First-principles data

Compound; Space group; System; Theory; Remark; Result; measured
ε-InSe; P-6m2; [11-20] axis strained uniaxially by +0.5%; MACE-MPA-0+D3(BJ) (machine-learned potential); -; softest optical mode frequency at q = 0 (negative if unstable) 16.89 1/cm; -
TiCu4Te4; I-42m; -; hybrid DFT (HSE06); -; calculated band gap 1.6 eV; -
BaSeO3; P2_1/m; -; HISS; -; calculated band gap 5.9 eV; -
B6NP5; Pmm2; -; DFT (PBEsol); -; "longitudinal sound speed in the polycrystalline material 11.11 km/s; speed of sound (shear waves, polycrystal) 6.907 km/s; elastic Debye temperature θD 1033 K"; -
AlZnPdRh; P4mm; under 3 GPa; MACE-MPA-0 (machine-learned potential); -; volume per atom 14 Å^3/atom; -
NaCs5H4F2; Cmmm; -; DFT (r2SCAN); -; E_form -1.1 eV per atom; -
ZnO; -; biaxial ε∥ = -2.25%, (10-10) plane; DFT (r2SCAN); -; "softest optical mode frequency at q = 0 (negative if unstable) 88.16 1/cm; average κL at 300 K 47.02 W/(m·K); basal-plane (⊥ c) lattice thermal conductivity at T = 300 K 44.88 W/(m·K); c-axis component of the lattice thermal conductivity tensor at 300 K 51.30 W/(m·K); average lattice thermal conductivity of the isotopically pure crystal at 300 K 52.27 W/(m·K)"; "unstrained ZnO (P63mc): thermal conductivity = 60 W/(m K) (300 K), thermal conductivity = 54 W/(m K) (single crystal, along c, 300 K); unstrained ZnO (wurtzite, P63mc): thermal conductivity = 60 W/(m K) (in the basal plane)"
YKTe2; P-3m1; -; DFT (PBEsol); -; incompressibility 30 GPa; -
RuCrTa2; Fm-3m; -; GAM; -; "near-Fermi-level density of states (DOS, window half-width ≈ 0.2 eV) 0.295 states/eV per atom; Fermi velocity averaged over the Fermi surface 3.534 10⁵ m/s"; -
NiPtAl2; P4/mmm; -1.6% uniaxial strain along [001]; DFT (r2SCAN); -; average strain perpendicular to the loading direction 0.748 %; -
EuFeGe3; I4mm; -; SevenNet-l3i5 (machine-learned potential); -; "arithmetic mean of the Voigt and Reuss shear moduli 25.85 GPa; Hill Young's modulus EH 70.55 GPa; elastic stiffness constant C11 129.8 GPa; elastic stiffness constant C12 57.09 GPa; elastic stiffness constant C13 69.60 GPa; elastic stiffness constant C33 130.2 GPa"; -
Cu2NiBa; R-3m; -; hybrid DFT (HSE06); doubtful: it includes the strain energy of another functional's geometry; E_form 0.0 eV per atom; -